Crystal; Symmetry; System; Method; Remark; Result; experiment
Sr₂SbBr; I4₁/amd; -; HSE06 hybrid DFT; -; "cell parameter a 6.549 Å; unit-cell parameter c 13.74 Å; D_calc 4.247 g/cm3; nearest-neighbor distance averaged over all atoms 3.250 Å; mean bond length at the Sb site for 6-fold coordination 3.267 Å"; -
InBa₂O₃F; P4/nmm; +1% biaxial strain in the (001) plane; GW (G₀W₀@HSE06); -; computed minimum direct band gap 4.986 eV; -
Al₂ScSi₂; P3̄m1; -; r2SCAN meta-GGA; without LO-TO splitting; ω_max(Γ) 396 cm-1; -
WRu₃O₈; Immm; -; DFT (PBEsol); -; bulk modulus K 274 GPa; -
GaVHf; P4/nmm; -; TM; -; mean atomic volume 16.5 Å3/atom; -
Si; Ia-3; -; DFT-LDA; -; mean atomic volume 17.8 Å3/atom; volume = 18.26 Å³/atom (diffraction)
AgAl; P4mm; -; r2SCAN+rVV10; -; average DOS within approximately ±0.2 eV of the Fermi level 0.317 states/eV per atom; -
hexagonal MoTe₂; -; -; PBEsol on HSE06 bands + spin-orbit coupling; -; "electron mobility perpendicular to the c axis at 300 K 144.2 cm2/V·s; average μe perpendicular to the stress direction at T = 300 K 144.2 cm2/V·s; orientation-averaged mobility of holes at 300 K 94.42 cm2/V·s; hole mobility within the (001) plane at 300 K 116.3 cm2/V·s; mobility of holes in the c direction at 300 K 50.66 cm2/V·s; μh along the stress axis at 300 K 50.66 cm2/V·s"; -
Ag₂Lu₂Sr₃O₅Se₂; I4/mmm; on the lattice of Sr3Sc2Ag2O5Se2; DFT (PBEsol); -; softest optical mode frequency at q = 0 (negative if unstable) -78.82 cm-1; -
InAl2P2Sb; Cm; -1.2% uniaxial strain along [100]; DFT (PBEsol); without LO-TO splitting; ω_max(Γ) 438 cm-1; -
HfCaO₃; R3̄; -; DFT (PBEsol); -; "softest optical mode frequency at q = 0 (negative if unstable) 121.8 cm-1; directionally averaged lattice thermal conductivity κL at 300 K 9.034 W/(m K); lattice thermal conductivity κ⊥ (normal to c) at 300 K 10.02 W/(m K); c-axis lattice thermal conductivity at 300 K 7.069 W/(m K); lattice thermal conductivity (κxx + κyy + κzz)/3 at 300 K with one isotope per element 9.079 W/(m K)"; -
KCsSb₂O₄; C2; -; OFR2; doubtful: it relaxed to a cell whose proportions differ from the given one's by over 8%; computed E_gap 2.40 eV; -